Computed values

Ag2 S2 Se2 Si1 Zn1 (#7) by GGA-PBEsol (remark: doubtful) => ε(0) 10
cubic Na3Sb, -0.5% uniaxial strain along [001] by LDA => volume 24 Å^3/atom; vs lab value: unstrained Na3Sb (P63/mmc): volume = 29.48 Å³/atom (diffraction)